Computed values

Within MACE-MPA-0 (machine-learned potential), HfSiC2 (No. 160) (remark: without LO-TO splitting) is found to have a highest-frequency Γ mode without LO–TO splitting of 633 cm^-1.

YPd2Sn (Fm-3m) was studied in PET-OMAD-S (machine-learned potential) (remark: without LO-TO splitting), where its highest-frequency Γ mode without LO–TO splitting equals 174 cm^-1.

Within PBEsol, BPS4 (I-4) (remark: without LO-TO splitting) is found to have a highest-frequency Γ mode without LO–TO splitting of 673 cm^-1.

ZnBeSeTe (No. 160) was studied in PBEsol (remark: without LO-TO splitting), where its highest-frequency Γ mode without LO–TO splitting equals 516 cm^-1.

B1 scandium monosulfide (at 2 GPa) was studied in PBEsol (remark: without LO-TO splitting), where its highest-frequency Γ mode without LO–TO splitting equals 337 cm^-1.

zinc-blende AlP (F-43m) (+1% uniaxial strain along [001]) was studied in PBEsol (remark: without LO-TO splitting), where its highest-frequency Γ mode without LO–TO splitting equals 434 cm^-1. As measured, unstrained AlP (zincblende, F-43m) has a zone-centre TO phonon of 439.4 cm⁻¹ (single crystal).

B2NP (P-4m2) was studied in PET-MAD-S 1.6 (machine-learned potential) (remark: without LO-TO splitting), where its highest-frequency Γ mode without LO–TO splitting equals 932 cm^-1.

Within PBEsol, B1 calcium sulfide (at 3 GPa) (remark: without LO-TO splitting) is found to have a highest-frequency Γ mode without LO–TO splitting of 253 cm^-1. Experiment gives CaS (Fm-3m) at ambient pressure a highest zone-centre phonon of 229 cm⁻¹ (single crystal, infrared reflection).

Within PBEsol, cadmium telluride (CdTe) (at 4 GPa) (remark: without LO-TO splitting) is found to have a highest-frequency Γ mode without LO–TO splitting of 163 cm^-1. Experiment gives CdTe (F-43m) at ambient pressure a highest zone-centre phonon of 141 cm⁻¹ (Raman scattering).

Within PET-MAD-S 1.6 (machine-learned potential), VTiC (R3m) (remark: without LO-TO splitting) is found to have a highest-frequency Γ mode without LO–TO splitting of 682 cm^-1.

TiSiC2 (No. 156) was studied in LDA (remark: without LO-TO splitting), where its highest-frequency Γ mode without LO–TO splitting equals 731 cm^-1.

ZnMgO2 (No. 187) (+1% strain applied along the [1-100] axis) was studied in PBEsol (remark: without LO-TO splitting), where its highest-frequency Γ mode without LO–TO splitting equals 504 cm^-1.

Within PBEsol, AlGaScN3 (No. 107) (shear strain of +1.5% between the [110] and [001] directions) (remark: without LO-TO splitting) is found to have a highest-frequency Γ mode without LO–TO splitting of 711 cm^-1.

Within EAM (force field), AgMo3 (Pm-3m) (remark: without LO-TO splitting) is found to have a highest-frequency Γ mode without LO–TO splitting of 204 cm^-1.

SnAg2Y (No. 225) was studied in LAK (remark: without LO-TO splitting), where its highest-frequency Γ mode without LO–TO splitting equals 148 cm^-1.

Within PBEsol, MoMgN2 (No. 194) (at 16 GPa) (remark: without LO-TO splitting) is found to have a highest-frequency Γ mode without LO–TO splitting of 832 cm^-1.